First-principles data

half-Heusler titanium nickel tin; optB86b-vdW; isotropic shear modulus 70.6 GPa; isotropic Young's modulus 180 GPa; polycrystalline Poisson's ratio ν 0.273; elastic tensor component C11 232 GPa; elastic tensor component C12 81.9 GPa; elastic tensor component C13 81.9 GPa; vs lab value: shear modulus = 67.5 GPa (half-Heusler, isotropic polycrystal, printed as c44, RUS), Young's modulus = 171.6 GPa, Poisson's ratio = 0.271 (half-Heusler, polycrystal, RUS)
NaCaB5O6(OH)6·5H2O (P-1); rVV10; isotropic shear modulus 20.0 GPa; isotropic Young's modulus 52.1 GPa; polycrystalline Poisson's ratio ν 0.303; elastic tensor component C11 84.7 GPa; elastic tensor component C12 22.8 GPa; elastic tensor component C13 25.0 GPa
AlB2-type titanium diboride (P6/mmm); r2SCAN+rVV10; isotropic shear modulus 269 GPa; isotropic Young's modulus 603 GPa; polycrystalline Poisson's ratio ν 0.119; elastic tensor component C11 682 GPa; elastic tensor component C12 67.1 GPa; elastic tensor component C13 108 GPa; vs lab value: shear modulus = 263 GPa (isotropic average), Young's modulus = 560 GPa (hexagonal), Poisson's ratio = 0.11 (298 K), C11 = 690 GPa (single crystal), C12 = 48.98 GPa (single crystal, 300 K), C13 = 95.25 GPa (single crystal, 300 K)
auricupride (Cu3Au); MS2; isotropic shear modulus 58.4 GPa; isotropic Young's modulus 157 GPa; polycrystalline Poisson's ratio ν 0.346; elastic tensor component C11 215 GPa; elastic tensor component C12 148 GPa; elastic tensor component C13 148 GPa; vs lab value: C11 = 190.7 GPa (single crystal), C12 = 138.3 GPa (fcc, single crystal, ordered); Cu3Au (fcc, Fm-3m): Young's modulus = 114.74 GPa (polycrystal)
PbCrO4 (P21/c); BLYP; isotropic shear modulus 12.5 GPa; isotropic Young's modulus 30.8 GPa; polycrystalline Poisson's ratio ν 0.231; elastic tensor component C11 74.5 GPa; elastic tensor component C12 3.2 GPa; elastic tensor component C13 18.3 GPa
yttrium dialuminide (Fd-3m); revPBE; isotropic shear modulus 59.3 GPa; isotropic Young's modulus 142 GPa; polycrystalline Poisson's ratio ν 0.194; elastic tensor component C11 167 GPa; elastic tensor component C12 32.4 GPa; elastic tensor component C13 32.4 GPa; vs lab value: C11 = 171 GPa
BIBO (bismuth triborate); rVV10; isotropic shear modulus 30.3 GPa; isotropic Young's modulus 75.2 GPa; polycrystalline Poisson's ratio ν 0.242; elastic tensor component C11 220 GPa; elastic tensor component C12 64.6 GPa; elastic tensor component C13 67.9 GPa
γ-copper(I) bromide; vdW-DF-cx; isotropic shear modulus 10.5 GPa; isotropic Young's modulus 29.4 GPa; polycrystalline Poisson's ratio ν 0.405; elastic tensor component C11 58.6 GPa; elastic tensor component C12 47.8 GPa; elastic tensor component C13 47.8 GPa; vs lab value: C11 = 43.5 GPa, C12 = 34.9 GPa